Simulation summary

formula	space group	system	experiment	method	remark	result
TaRuRhNi	Pmmm	-	-	optB86b-vdW	-	electronic density of states near the Fermi level (within about 0.4 eV) 0.847 states/eV per atom
SnGe4Si7	Cm	In substituting for Ge (site 3 of 4), 1 in 12	-	PBEsol	-	theoretical E_LUMO − E_HOMO 0.000 eV
wurtzite boron phosphide	P6₃mc	Sb-on-B substitution (Sb_B), 1 in 36	-	r2SCAN	doubtful	substitution energy 6.99 eV
SrSc₄Ni₅(110) slab	P4/mmm	4.5 Å film	-	HSE12	-	electronic density of states near the Fermi level (within about 0.2 eV) 0.489 states/eV per atom
IrCu(100) slab	C2/m	10.7 Å film	-	r2SCAN+SOC	-	electronic density of states near the Fermi level (within about 0.2 eV) 1.104 states/eV per atom
MoP₂ (molybdenum diphosphide)	Cmc2₁	Cd-on-Mo substitution (Cd_Mo), 1 in 12	-	rev-vdW-DF2	-	electronic density of states near the Fermi level (within about 0.4 eV) 0.253 states/eV per atom
Ag₂ZnSiO₄	I4̄	Sb-on-Si substitution (Sb_Si), 1 in 4	-	HSE06	-	theoretical width of the largest electronic gap close to E_F 1.343 eV; theoretical E_LUMO − E_HOMO 0.000 eV
Pt₅Ni	-	(010) slab, about 12 Å thick, with Pd for the outermost Pt	-	r2SCAN	doubtful	net spin moment 0.41 μB/atom
Cs₄HgP₂(112̄0) slab	R3̄m	12.2 Å film	-	PBEsol	-	E_vac − E_VBM 2.21 eV
Sr₄Zn	Pm3̄m	neutral Zn vacancy (V_Zn), 35-atom cell	-	BEEF-vdW	-	electronic density of states near the Fermi level (within about 0.4 eV) 1.366 states/eV per atom
Ag₅Al₂(110) slab	I4/mmm	8.7 Å film	-	r2SCAN	-	electronic density of states near the Fermi level (within about 0.2 eV) 0.272 states/eV per atom
CrSnO₂	R3̄m	neutral O vacancy (V_O), 28-atom cell, from the pure elements	-	HSE06	doubtful: it includes the strain energy of another functional's geometry	E_f 4.58 eV
InMnI₃(110) slab	C2/m	8.5 Å film	-	HSE06	not the ground state	maximum local spin moment 4.489 μB
Ca3Ni4Si4N3	I4/mmm	-	-	MACE-MPA-0 (machine-learned potential)	-	elastic tensor component C44 56.36 GPa; isotropic Poisson ratio (VRH) 0.291
Sr₂CuInO₃S	P4/nmm	Ca-on-Sr substitution (Ca_Sr) (4-fold site), 1 in 8	undoped Sr2CuInO3S (P4/nmm): band gap 2.29 eV (powder, diffuse reflectance)	r2SCAN-L	-	theoretical width of the largest electronic gap close to E_F 1.010 eV; theoretical E_LUMO − E_HOMO 1.010 eV
La₂AsBi	R3̄m	-	-	PBEsol	-	average volume per atom 31.7 Å³/atom
KIrS₂(112̄0) slab	P3̄m1	14.7 Å film	-	MS-PBEl	doubtful: it includes the strain energy of another functional's geometry	E_surf 0.75 J/m^2
Au₄In₂Sb(112̄0) slab	R3̄m	7.2 Å film	-	PBEsol	-	electronic density of states near the Fermi level (within about 0.2 eV) 0.402 states/eV per atom
BaSO4	Pnma	(001) surface, 10.7 Å film	-	HSE06	-	electron affinity (EA) 0.97 eV
ordered Hf₁.₅Zr₁.₅PAs	Cm	-	-	HSE06	-	theoretical energy gap 0.00 eV
MgCdTe2	R3m	-	-	r2SCAN	-	length of lattice vector a 4.608 Å; lattice parameter c 45.05 Å
stannite-type Cu₂CdSiTe₄(100) slab	-	12.2 Å film	-	PBEsol	-	electron affinity (EA) 4.62 eV
ordered ZnS₀.₅Se₀.₂₅Te₀.₂₅	P3m1	Br-on-Te substitution (Br_Te) (site 1 of 2), 1 in 8	-	optPBE-vdW	-	theoretical width of the largest electronic gap close to E_F 0.258 eV; theoretical E_LUMO − E_HOMO 0.000 eV
ordered Ge₀.₆₈₇₅Si₀.₃₁₂₅	Cm	Sb-on-Ge substitution (Sb_Ge) (site 8 of 11), 1 in 33	-	PBEsol	-	substitution energy 0.99 eV
IrO2	P42/mnm	Co substituting for Ir, 25% Co	-	r2SCAN	-	electronic density of states near the Fermi level (within about 0.4 eV) 0.455 states/eV per atom
Sr4YTe5	I4/m	(110) surface, 21.7 Å film	-	r2SCAN	-	E_surf 0.52 J/m^2
ordered MoS₀.₅SeTe₀.₅	Cm	Bi-on-Te substitution (Bi_Te) (site 2 of 2), 1 in 4	-	MACE-MPA-0+D3(BJ) (machine-learned potential)	-	substitution energy 1.02 eV
MoPt₈	I4/mmm	-	-	r2SCAN	-	enthalpy of formation -0.20 eV atom⁻¹
Mg2Pd9Au	P4/mmm	-	-	r2SCAN	-	length of lattice vector a 3.938 Å; lattice parameter c 11.83 Å
KIn2ClBr2	I4/mmm	-	-	vdW-DF	-	theoretical width of the largest electronic gap close to E_F 1.915 eV; theoretical E_LUMO − E_HOMO 1.915 eV
SrAgVO₄	P2₁/m	-	-	HISS	-	theoretical width of the largest electronic gap close to E_F 4.822 eV; theoretical E_LUMO − E_HOMO 4.822 eV
SrTa2O6	-	(010) film, about 8 Å thick (on the ordered crystal's own axes)	-	LDA	-	electron affinity (EA) 3.22 eV